crystal, symmetry, system, method, remark, result, experiment
antiperovskite Na₃OCl, -, -, HSEsol, -, calculated largest energy gap near the Fermi level 3.570 eV; calculated gap between the highest occupied and lowest unoccupied levels 3.570 eV, -
In₂AsSb, P3m1, "(112̄0) surface, 4.4 Å thick film", PBE+D3(BJ), -, ionisation energy 5.1 eV, -
MgCdCl4, C2/m, "sheet, 1 layer", DFT-LDA, -, E_vac − E_CBM 4.1 eV, -
SnGeO₄, Cmmm, -, DFT (PBEsol), -, calculated Eg 0.6 eV, -
gamma titanium monoaluminide, -, "(110) surface, 10.0 Å thick film", SevenNet-l3i5 (machine-learned potential), -, specific surface energy 1.5 J m⁻², -
Ni₂GeSi, P2₁/m, "(001) surface, 5.7 Å thick film", DFT-LDA, -, WF 4.5 eV, -
MoSeTe, P6₃mc, "nanosheet, 3-layer slab", HSE06@PBE, "doubtful: the step to a band edge, which was taken from another method's bands, may not hold here", calculated Eg 0.7 eV, -
zincblende gallium(III) nitride, -, -, HSE06@PBE, -, calculated minimum direct band gap 3.025 eV, "band gap 3.23 eV (zincblende, direct, modulated photoreflectance)"
AlIn₂Sb₃, I4̄m2, "(100) surface, 9.1 Å thick film", SevenNet-0 (machine-learned potential), -, specific surface energy 0.3 J m⁻², -
ZrTiSi2, P21/m, -, PET-MAD-S 1.6 (machine-learned potential), -, G_Hill 93.65 GPa; E_VRH 227.8 GPa, -
TaPtS3Se, Pm, -, PBE+D3(BJ), -, E_form -0.7 eV per atom, -
NiTiSi, P4/nmm, "(001) surface, 6.2 Å thick film", DFT (PBEsol), doubtful: it includes the strain energy of another functional's geometry, specific surface energy 1.9 J m⁻², -
WNbGe₂Si₂, C2/m, -, PET-MAD-S 1.6 (machine-learned potential), -, E_form -0.2 eV per atom, -
InBr, Cmcm, -, DFT (PBE), -, calculated minimum direct band gap 1.499 eV, "smallest direct gap 2.33 eV (2 K, polarised reflection)"
chalcopyrite copper indium selenide, I4̄2d, "silicon dopant on an indium site, site fraction 1/8", r2SCAN meta-GGA, -, a-axis length 5.791 angstrom; c 11.61 angstrom; mean distance between the dopant and its 4 nearest neighbours 2.467 angstrom; relative change in mean atomic volume -1.043 %, -
Ca₂BaNSb, P4/mmm, -, DFT (PBE), -, calculated gap between the highest occupied and lowest unoccupied levels 0.000 eV, -